DFT results

In the lab, GeS0.5Se0.5 (alloy, Pnma) shows a band gap of 1.38 eV (polarised absorption and photoreflectance). Calculations on ordered GeS<sub>0.5</sub>Se<sub>0.5</sub> (Pmc2<sub>1</sub>, no. 26) with DFT (PBEsol) yield a calculated E<sub>gap</sub> of 0.87 eV.

Calculations on PdPtTi<sub>2</sub>Si<sub>2</sub>(100) surface (Pmn2<sub>1</sub>, no. 31) (3.8 Å thick film) with DFT (PBE) yield a calculated E<sub>gap</sub> of 0.00 eV.

Experiment gives bulk BiSI (Pnma) an optical gap of 1.64 eV (optical absorption). Calculations on a (010)-oriented surface of demicheleite-(I) (bismuth sulfoiodide) (6.2 Å thick film) with DFT (PBE) yield a calculated E<sub>gap</sub> of 1.37 eV.

When PbSbO2Br (alloy, I4/mmm) is measured, the band gap is 2.67 eV (UV/Vis diffuse reflectance). Calculations on PbSbO<sub>2</sub>Br (I4mm, no. 107) with hybrid DFT (HSE06) yield a calculated E<sub>gap</sub> of 2.26 eV.

Calculations on a sheet of SiGe3H (with Br for the outermost H) with DFT (PBEsol) yield a calculated E<sub>gap</sub> of 0.16 eV.

Calculations on ordered Ga<sub>0.6</sub>Al<sub>0.4</sub>P<sub>0.8</sub>As<sub>0.2</sub>(100) surface (Imm2, no. 44) (7.9 Å thick film) with HSE06@PBE yield a calculated E<sub>gap</sub> of 2.02 eV.

With PBE0, we obtain for ordered CsZnCl<sub>1.5</sub>Br<sub>1.5</sub> (P-6m2, no. 187) a calculated E<sub>gap</sub> of 5.53 eV.

Calculations on ScSiGeNbO<sub>8</sub> (I-4m2, no. 119) with PBE0 yield a calculated E<sub>gap</sub> of 5.51 eV.

With DFT (r2SCAN), we obtain for diamond-cubic germanium(111) surface (film thickness: 19.7 Å, termination: H) a calculated E<sub>gap</sub> of 0.57 eV.

As measured, In0.5Ga0.5Sb (alloy, F-43m) has a band gap of 0.43 eV. With r2SCAN+rVV10, we obtain for ordered In<sub>0.5</sub>Ga<sub>0.5</sub>Sb (P3m1, no. 156) a calculated E<sub>gap</sub> of 0.00 eV.

With HSE06@PBE, we obtain for a nanosheet of ordered AlTe<sub>0.5</sub>Se<sub>0.5</sub> (R3m, no. 160) (1 layer thick) a calculated E<sub>gap</sub> of 2.20 eV.

Calculations on a nanosheet of WO<sub>2</sub> (tungsten dioxide) (R3m, no. 160) (4 ML) with DFT (r2SCAN) yield a calculated E<sub>gap</sub> of 1.19 eV.

Calculations on GaAl<sub>2</sub>P<sub>2</sub>As(11-20) surface (P3m1, no. 156) (7.9 Å thick film) with HSE06+D3(BJ) yield a calculated E<sub>gap</sub> of 1.94 eV.

Experimentally, bulk CdS (wurtzite, P63mc) has a band gap of 2.5 eV. Calculations on wurtzite cadmium sulfide(11-20) surface (6.2 Å thick film) with HSE06@PBE yield a calculated E<sub>gap</sub> of 2.97 eV.

Measurements on YTaO4 (P2/c) find an optical gap of 5.1 eV (at an unstated temperature, from absorption and luminescence, on a powder). With DFT-LDA, we obtain for M'-type yttrium tantalate a calculated E<sub>gap</sub> of 3.88 eV.

With PBEsol+D3(BJ), we obtain for a film, in (0001) orientation, of Ag (silver) (slab thickness of about 7 Å) a calculated E<sub>gap</sub> of 0.00 eV.

In the lab, bulk YN (Fm-3m) shows a band gap of 1.5 eV. Calculations on the (001) surface of rock-salt YN (Fm-3m) (22.1 Å film) with PW91 yield a calculated E<sub>gap</sub> of 0.20 eV.

Calculations on the (100) surface of Mn2SiGe (P21) (4.6 Å film) with DFT (r2SCAN) yield a calculated E<sub>gap</sub> of 0.00 eV.

Measurements on bulk Hg (β, I4/mmm) find a band gap of 0 eV (a metal, no gap). Calculations on β-mercury(110) surface (13.4 Å thick film) with DFT-LDA yield a calculated E<sub>gap</sub> of 0.00 eV.

With DFT (PBE), we obtain for AlInCO(11-20) surface (P3m1, no. 156) (3.4 Å thick film) a calculated E<sub>gap</sub> of 0.51 eV.

With revTPSS, we obtain for ordered InP<sub>0.5</sub>As<sub>0.25</sub>Sb<sub>0.25</sub> (Pm, no. 6) a calculated E<sub>gap</sub> of 0.00 eV.

With PBE0@PBE, we obtain for ordered MgSe<sub>0.4</sub>Te<sub>0.6</sub>(100) surface (C2/m, no. 12) (18.3 Å thick film) a calculated E<sub>gap</sub> of 2.55 eV.

With DFT (PBE), we obtain for VNbO<sub>5</sub> (Cm, no. 8) a calculated E<sub>gap</sub> of 1.66 eV.

Calculations on L12 SnPd<sub>3</sub>(111) surface (Pm-3m, no. 221) (11.5 Å thick film) with hybrid DFT (HSE06) yield a calculated E<sub>gap</sub> of 0.00 eV.